Hg3Zn2S4Te (R3m); Stillinger-Weber (force field); wavenumber of the lowest-lying optical phonon at the Brillouin zone centre (negative if imaginary): 34.17 cm-1
LaH2I (P-3m1, trigonal), +1.8% shear, axes [11-20] and [0001]; HSE06+D3; theoretical minimum vertical band gap: 3.501 eV; total energy per atom referenced to zero strain: 0.075 meV atom⁻¹; shearing stress (τ): 0.076 GPa
wurtzite InSb (P63mc, hexagonal), +1.8% shear, axes [1-100] and [0001]; PET-OMat-S (machine-learned potential) (remark: without LO-TO splitting); highest Γ-point phonon frequency: 163 cm-1; vs experimental value: unstrained InSb (zincblende, F-43m): highest zone-centre phonon = 179.6 cm⁻¹ (300 K, polarized micro-Raman)
Zr3Co4Ge4 (Immm, orthorhombic), biaxially strained by -0.8% in the (001) plane; r2SCAN+rVV10; atomic volume: 14.5 Å3/atom
PtNiSi2 (P4mm, tetragonal); PBEsol; atomic volume: 12.9 Å3/atom
V6PtSi (Pm-3, cubic); PBEsol (remark: without LO-TO splitting); highest Γ-point phonon frequency: 332 cm-1
ScYN2 (P4mm, tetragonal); r2SCAN (remark: doubtful); average electron effective mass: 0.23 m0
SiZrCN (R3m, rhombohedral), with the lattice vectors of AlZrCN; OFR2; electronic density of states near the Fermi level (within about 0.2 eV): 0.358 states/eV per atom; average electron speed at the Fermi level: 4.790 10⁵ m/s
MgNb2Ni3 (P4/mmm); HSE06; atomic volume: 13.8 Å3/atom
InAl3Sb2P2 (P3m1), +1.5% uniaxial strain along [1-100], other dimensions held; HSE06; average nearest-neighbour interatomic distance: 2.483 Å; shortest Al–neighbor distance in the first coordination shell: 2.378 Å; largest Al–ligand distance in the first coordination shell: 2.674 Å
HfSiC2 (R3m, rhombohedral); PBEsol; atomic volume: 13.0 Å3/atom
A15 Zr3Sn; r2SCAN; atomic volume: 22.4 Å3/atom; vs experimental value: volume = 22.31 Å³/atom (diffraction)
W7Cu (C2/m, monoclinic); r2SCAN; density ρ: 18.07 g/cm³; average nearest-neighbour interatomic distance: 2.702 Å; cell parameter a: 5.439 Å; unit-cell edge length b: 8.856 Å; lattice parameter c: 5.454 Å; conventional-cell β: 109.1 deg
NbAsS (Immm); PBEsol (remark: without LO-TO splitting); highest Γ-point phonon frequency: 320 cm-1
Ti2InAl (I-4m2, tetragonal); r2SCAN; density ρ: 5.562 g/cm³; average nearest-neighbour interatomic distance: 2.803 Å; cell parameter a: 3.964 Å; lattice parameter c: 9.027 Å; average distance from the Ti site to its 12 nearest neighbors: 2.937 Å
SrMg2F6 (P-31m); B3LYP+SOC; theoretical minimum vertical band gap: 9.679 eV
Sc2GaZr3N6 (C2/m); HSE06; electronic density of states near the Fermi level (within about 0.4 eV): 0.187 states/eV per atom; frequency of the highest optical mode at Γ in the computed cell: 577.3 cm-1; energy of mixing ΔE_mix (reference states: ScZrN2 and GaZrN2, both in space group P4/mmm): 15.92 meV atom⁻¹
hexagonal MoP, biaxially strained by +0.5% in the (0001) plane; OFR2; atomic volume: 14.4 Å3/atom; vs experimental value: unstrained MoP (P-6m2): volume = 14.35 Å³/atom (diffraction)
Mn3HgTe4 (P1, triclinic), +3% [010] uniaxial strain; HSE06; magnetization M: 0.00 μB/atom
Ru4RhAl (P-6m2); r2SCAN; electronic density of states near the Fermi level (within about 0.2 eV): 0.969 states/eV per atom; Drude plasma energy ħω_p averaged over directions: 5.693 eV; intraband plasma energy for polarisation parallel to the basal plane: 6.635 eV; ωp ∥ c: 3.031 eV; bulk resistivity × MFP, directional mean: 6.847 10⁻¹⁶ Ω m²; basal-plane ρλ: 5.195 10⁻¹⁶ Ω m²
Sr2SnI6 (C2/m, monoclinic); rVV10; bulk modulus B: 15 GPa
Gd3NiAg2 (P4/mmm); PBEsol; atomic volume: 21.9 Å3/atom
BiGaO3 (Cm); r2SCAN; cell parameter a: 5.256 Å; unit-cell edge length b: 5.232 Å; lattice parameter c: 4.744 Å; density ρ: 8.328 g/cm³; average nearest-neighbour interatomic distance: 1.952 Å; conventional-cell β: 92.82 deg
RuAl7 (P4/mmm); PBEsol; electronic density of states near the Fermi level (within about 0.2 eV): 0.403 states/eV per atom